Calculated properties

According to LAK, lead substituting for gallium (Pb_{Ga}) in Ga2Al4AsSb5 (Pmm2, no. 25) (1 in 8) (remark: doubtful: it includes the strain energy of another functional's geometry) has a substitution energy E_sub of 1.34 eV.
According to DFT-r2SCAN, Rb2ReBr6(111) surface (Fm-3m, no. 225) (12.1 Å film) (remark: not the ground state) has a largest local spin magnetic moment μ_spin of 2.198 μB.
At the DFT-HSE06 level, SrPtO3(110) surface (Cmcm, no. 63) (12.2 Å film) shows a computed energy gap of 1.72 eV.
According to PBEsol+DMFT, an ultrathin sheet of V2CrS6 (C2/m, no. 12) (1 layer) has a largest long-lived d-shell local moment in the paramagnetic state of 2.579 μB and a maximum instantaneous local moment of a d shell of 2.955 μB.
According to DFT-r2SCAN, Ca3InN3(0001) surface (P63/m, no. 176) (5.0 Å film) has a computed energy gap of 1.39 eV.
At the GW (G₀W₀@PBEsol) level, an ultrathin sheet of Bi2Se2Te (R3m, no. 160) (2 layers) shows a computed energy gap of 0.80 eV. In experiments on bulk Bi2Se2Te (alloy, R-3m), the band gap is 0.25 eV (ARPES at 10-80 K).
At the DFT-PBEsol level, MgLa2SnO6(11-20) surface (R-3, no. 148) (11.4 Å film) shows a CBM depth below vacuum of 3.28 eV.
At the TM level, a neutral vacant hafnium site (Va_{Hf}) (site 4 of 6) in Hf6TiC5N2 (Cm, no. 8) (42-atom cell) shows a N(E) within ~0.4 eV of EF of 0.255 states/eV per atom.